Computed values

1. ordered InP0.75As0.25 (space group P3m1): SevenNet-l3i5 (machine-learned potential) frequency of the lowest Γ-point optical mode (negative values denote imaginary frequencies) 44.54 cm-1
2. Cd6HgTe7 (space group R3m), +1.5% uniaxial strain along [0001]: DFT (PBE) calculated direct gap Eg,dir 0.170 eV
3. ordered CsGeCl1.5Br1.5 (space group P-4m2), under 1 GPa: HSE06 hybrid DFT calculated electronic band gap 1.18 eV
4. WMoSe4, sheet: DFT (PBEsol) effective mass of electrons 0.45 mₑ
5. InPt5P (space group P4/mmm): r2SCAN meta-GGA calculated electronic band gap 0.00 eV
6. NbLi7As4 (space group C2/c): DFT (PBEsol) (remark: doubtful) directionally averaged hole effective mass (harmonic mean) 0.927 mₑ
7. 4H-germanium carbide, -1% biaxial strain parallel to (0001): r2SCAN meta-GGA lattice constant a 3.195 angstrom, length of lattice vector c 10.60 angstrom, calculated density 5.998 g cm⁻³, average distance from each atom to its closest neighbor 1.962 angstrom, shortest C–neighbor distance in the first coordination shell 1.962 angstrom, maximum first-shell C–neighbour separation r_max 1.986 angstrom
8. GaScO3 (space group R32), -1.2% biaxial strain parallel to (0001): B3LYP+D3(BJ) calculated electronic band gap 5.89 eV
9. SnLiKN2 (space group P-4m2): PBE0@PBE calculated electronic band gap 2.00 eV
10. Al10Ru2Gd (space group Cmcm): PBE+U calculated lowest unoccupied minus highest occupied band energy on the Brillouin-zone sampling grid (can exceed the band gap, 0 if smaller than 0.1 eV) 0.00 eV
11. In2Li (space group P-3m1): DFT (PBEsol) volume per atom 22.0 Å^3/atom
12. InAlSe3 (space group Cm): r2SCAN meta-GGA effective mass of electrons 0.14 mₑ
13. KZn2Ga (space group F-43m): rVV10 density of electronic states g(E) within roughly 0.2 eV on either side of the Fermi level 0.487 states/eV per atom, average vF 7.541 10⁵ m/s
14. TiZrHfSiO8 (space group I-4m2): CHGNet 0.3.0 (machine-learned potential) volume per atom 11.8 Å^3/atom
15. FeBaSiO4 (space group Pnma): r2SCAN meta-GGA net magnetic moment μ 0.00 μ_B/atom
16. Bi2As4SeTe8 (space group Cm), constrained to the Bi2Sb4SeTe8 lattice: PBE+D3(BJ) (remark: doubtful: the gap is so narrow that the bands may be inverted) directionally averaged hole effective mass (harmonic mean) 0.214 mₑ
17. PdPtSi2 (space group Pmn21), sheared by +3.38% between the [001] and [100] axes: CHGNet 0.3.0 (machine-learned potential) ΔE vs. the undeformed cell -1.869 meV/atom, shear stress -0.182 GPa
18. Fe6GaAs (space group P-6m2), spins alternating (0001) planes: DFT (PBE) volume per atom 11.9 Å^3/atom
19. ordered Mg0.75Zn0.25Se (space group P4/mmm): MACE-MPA-0 (machine-learned potential) E_f -1.04 eV atom⁻¹
20. VNbO4 (space group Cmmm), at 4 GPa: DFT (PBE) net magnetic moment μ 0.31 μ_B/atom
21. VWTi2O8 (space group Pmmm): DFT-LDA (remark: doubtful: it includes the strain energy of another functional's geometry) E_f -2.96 eV atom⁻¹
22. wurtzite indium nitride: DFT (PBE) (remark: without LO-TO splitting) highest phonon wavenumber at q = 0 (without LO–TO splitting) 544 cm-1; vs experiment: InN (F-43m): highest zone-centre phonon 457 cm⁻¹ (film, Raman scattering)
23. Al3Co (space group P4/mmm): RPBE calculated electronic band gap 0.00 eV
24. V2ZnCoO7 (space group C2): PBE+U volume per atom 14.0 Å^3/atom